First-principles data

PET-OMAD-S (machine-learned potential) run on Al2Si2AsP (Cm) finished: average volume per atom = 21.2 A^3/atom
SCAN+rVV10 run on SrCaTiPtO6 (I-4, #82) finished: average volume per atom = 11.7 A^3/atom
SevenNet-0 (machine-learned potential) run on BaCO3 (C2/m, #12) finished: average volume per atom = 16.3 A^3/atom [measured: BaCO3 (Pnma): volume = 15.23 Å³/atom (298 K, diffraction)]
optB88-vdW run on K3Sc3Se2STe3 (Cm, #8) finished: average volume per atom = 28.5 A^3/atom
DFT-r2SCAN run on La2HfZrGe2 (Immm) finished: average volume per atom = 25.3 A^3/atom
PET-OMat-S (machine-learned potential) run on LiCuIn2Se4 (I-42m, #121) finished: average volume per atom = 26.0 A^3/atom
HSE12 run on LaNi (C2/m) finished: average volume per atom = 26.4 A^3/atom
r²SCAN+D3(BJ) run on WSCl4 (P-1, #2), 1 GPa finished: average volume per atom = 24.2 A^3/atom [measured: WSCl4 (P-1) at ambient pressure: volume = 26.27 Å³/atom (diffraction)]
DFT-r2SCAN run on InAl3P3Bi (P3m1), at 4.5 GPa finished: average volume per atom = 23.0 A^3/atom
WC run on ordered CdSe0.6Te0.4 (Immm, #71) finished: average volume per atom = 24.4 A^3/atom
DFT-r2SCAN run on RhAsS (P213) finished: average volume per atom = 16.3 A^3/atom
PET-MAD-S 1.6 (machine-learned potential) run on Si3Ge2Sn (I-4m2, #119) finished: average volume per atom = 23.2 A^3/atom
DFT-r2SCAN run on Fe2AlGe (Fm-3m, #225) finished: average volume per atom = 11.5 A^3/atom
MS0 run on NbAu2 (P6/mmm, #191), 12 GPa finished: average volume per atom = 15.9 A^3/atom [measured: NbAu2 (P6/mmm) at ambient pressure: volume = 16.69 Å³/atom (diffraction)]
MACE-MPA-0 (machine-learned potential) run on ordered Ba0.5Sr0.5GeO3 (Fm-3m, #225) finished: average volume per atom = 12.0 A^3/atom
DFT-r2SCAN run on VCr2 (C2/m) finished: average volume per atom = 11.9 A^3/atom
DFT-r2SCAN run on FeCu2Ga4 (I4/mmm, #139), -1% (100) biaxial strain finished: average volume per atom = 13.7 A^3/atom
DFT-r2SCAN run on Ti4N (Pm-3m, #221) finished: average volume per atom = 14.4 A^3/atom
r²SCAN+rVV10 run on ordered ZnSn0.5Si0.5O3 (R3, #146), +2.4% (11-20) biaxial strain finished: average volume per atom = 10.0 A^3/atom
optB88-vdW run on hcp Ir (P63/mmc, #194), +1.2% (11-20) biaxial strain finished: average volume per atom = 15.0 A^3/atom [measured: unstrained Ir (Fm-3m): volume = 14.15 Å³/atom (diffraction)]
DFT-r2SCAN run on FrAgF5 (C2/m, #12) finished: average volume per atom = 18.6 A^3/atom
DFT-PBEsol run on beta-MoSi2 (P6222) finished: average volume per atom = 13.2 A^3/atom [measured: MoSi2 (I4/mmm): volume = 13.42 Å³/atom (diffraction)]
HSE06+D3(BJ) run on Sb2Se3 (P-3m1, #164) finished: average volume per atom = 25.9 A^3/atom [measured: Sb2Se3 (Pnma): volume = 26.92 Å³/atom (diffraction)]
DFT-PBEsol run on Pd3Ag (R-3m, #166) finished: average volume per atom = 15.0 A^3/atom